* Y2O2Se in P-3m1: r2SCAN meta-GGA magnetic moment per atom 0.00 μ_B/atom
* scandium titanium carbide (Sc3Ti3C4) in C2/m: r2SCAN meta-GGA average volume per atom 13.8 Å3/atom
* HfV7S14 in P-3: r2SCAN meta-GGA mass density 4.00 g/cm3, energy of cohesion 4.85 eV per atom
* Ni3Cu2 in C2/m: r2SCAN meta-GGA shear modulus of elasticity 83 GPa, Young modulus 218 GPa
* indium tin oxide (In2SnO4) in Fd-3m: r2SCAN meta-GGA weighted surface energy of the Wulff shape 0.45 J/m², dominant facet family's share of the equilibrium crystal shape (ECS) area 62 %, equilibrium morphology flatness 1, elongation of the equilibrium crystal shape 1, Wulff shape sphericity Ψ 0.94, E_form (5 nm NP) -1.513 eV per atom
* intermetallic IrPt2Cu2 in P21/m: DFT (PBEsol) bulk modulus B_0 251 GPa
* hafnium cadmium thallium nitride (Hf6Cd4Tl2N3) in C2/m: DFT-LDA magnetic moment per atom 0.00 μ_B/atom
* Ag16Cd7Mn2Sn7Te24S6I2 in Cm: r2SCAN meta-GGA ΔE_f -0.30 eV per atom
* Hf3Pb2CN (0 0 1) in P21/m: r2SCAN meta-GGA surface energy per unit area 0.09 J/m²
* Hf2Zr3TaC3N3 in P2/m, interstitial H: r2SCAN meta-GGA (remark: in a cell of 24 atoms) E_b of one added H atom -1.59 eV, effective volume of one added hydrogen atom 2.8 Å³
* thallium strontium selenide (Tl2SrSe2) in R-3m: r2SCAN meta-GGA ΔE_f -1.22 eV per atom
* TlAl3(BO3)4 in R32: r²SCAN+rVV10, averaged at 300 K average hole effective mass 8.06 m_0
* intermetallic Ba3Ir2Ga3 in Cmcm, neutral V_Ga center: r2SCAN meta-GGA M_tot(with vacancy) − M_tot(pristine) 0.80 μ_B
* copper mercury silicide (Cu5Hg4Si) in Cmmm: r2SCAN meta-GGA magnetic moment per atom 0.00 μ_B/atom
* clinopyroxene MgGeO3 in C2/c: HSE06 hybrid DFT calculated E_g^dir 4.78 eV, bandgap calculated with spin–orbit coupling (SOC) 4.64 eV, mass density 4.40 g/cm3, decomposition energy (negative if stable) -15 meV atom⁻¹ [experiment: MgGeO3 (Pbca): optical gap = 5.68 eV (polycrystal, 295 K, diffuse reflectance); MgGeO3 (ilmenite, R-3): density = 4.97 g/cm³]
* LaSCl (0001) in R-3m: r²SCAN+rVV10 surface energy per unit area 0.10 J/m²
* NdCoAsO in P4/nmm: r2SCAN meta-GGA elongation of the equilibrium crystal shape 1, weighted surface energy of the Wulff shape 0.97 J/m², E_form (5 nm NP) -1.770 eV per atom, area fraction of {001} facets in the Wulff shape 0.0 %
* B2AsP in P3m1, H_i center: the study of a defect (r²SCAN, against HSE06's band edges) mid-gap defect formation energy in the most favourable chemical-potential limit 2.93 eV
* Cs3ThRu4Si2P2 in P4/nmm: r²SCAN+rVV10 magnetic moment per atom 0.00 μ_B/atom
* intermetallic VOsIrZn in P4/nmm: r2SCAN meta-GGA mass density 15.33 g/cm3, decomposition energy (negative if stable) 1 meV atom⁻¹, energy of cohesion 5.71 eV per atom, N(E_F) 0.15 per eV per atom
* praseodymium actinium aluminum oxide (PrAcAl2O6) in Fm-3m: r2SCAN meta-GGA bulk modulus B_0 209 GPa
* magnesium iron germanide (MgFe6Ge6) in P6/mmm: r2SCAN meta-GGA magnetic moment per atom 0.00 μ_B/atom
* yttrium nickel rhodium boride (YNiRh2B) in P4/mmm: r2SCAN meta-GGA ΔE_f -0.74 eV per atom
* half-Heusler YPdSb: r2SCAN meta-GGA bulk modulus B_0 96 GPa
* BaCuSi in Pnma: r2SCAN meta-GGA average volume per atom 26.4 Å3/atom
* β-MgMoO4 in C2/m: r2SCAN meta-GGA ΔE_f -2.51 eV per atom [experiment: formation enthalpy = -341.2 kcal/mol (298 K, EMF)]
* potassium bismuth sulfide (KBiS2) in C2/m: r2SCAN meta-GGA magnetic moment per atom 0.00 μ_B/atom
* Ti4Pd20AgAu11In4 in P2: r2SCAN meta-GGA bulk modulus B_0 166 GPa
* zirconium nitride (Zr5N6) in C2/m: r2SCAN meta-GGA bulk modulus B_0 219 GPa
* barium thorium aluminum phosphide (BaThAlP3) in Pnma: r2SCAN meta-GGA calculated band-gap energy 0.59 eV
* MoTe5O18 in P21: HSE06 hybrid DFT calculated band-gap energy 3.02 eV
* titanium molybdenum carbide (TiMo3C4) in P-3m1: r2SCAN meta-GGA average volume per atom 10.2 Å3/atom